Computed values

crystal, space group, method, V/N [A^3/atom], experimental value
Y4In3GaAl8, I4/mmm, PBEsol, 20.0, -
NbTl2CsTe4, No. 121, HSE06, 41.4, -
Bi2Mg6N, No. 225, r2SCAN, 20.3, -
Fe (elemental iron), No. 225, MACE-MPA-0 (machine-learned potential), 10.3, volume = 11.58 Å³/atom (diffraction)
InZnAg, No. 156, LDA, 17.7, -
RbCaH3, Pm-3m, HSE06, 18.6, volume = 18.80 Å³/atom (diffraction)
Cu2Ag2Al3, P1, SOGGA, 14.3, -
CuPdLa2Ge2, No. 187, r2SCAN+SOC, 22.7, -
RhSb3Se8, No. 166, rev-vdW-DF2, 25.0, -
InSe (indium(II) selenide), No. 2, rev-vdW-DF2, 26.7, -
Ge5Sb3, No. 221, HSE06, 22.9, -
Na3YCl6 (sodium yttrium chloride), No. 148, r2SCAN, 26.4, "Na3YCl6 (P21/c): volume = 25.23 Å³/atom (293 K, diffraction)"
Y2Ba3O6, No. 139, r2SCAN, 18.7, -
Cr2TiTe6, No. 12, rVV10, 27.1, -
Ag2AuMg3, No. 123, EAM (force field), 19.5, -
PdPtSc2, No. 225, SevenNet-l3i5 (machine-learned potential), 18.1, -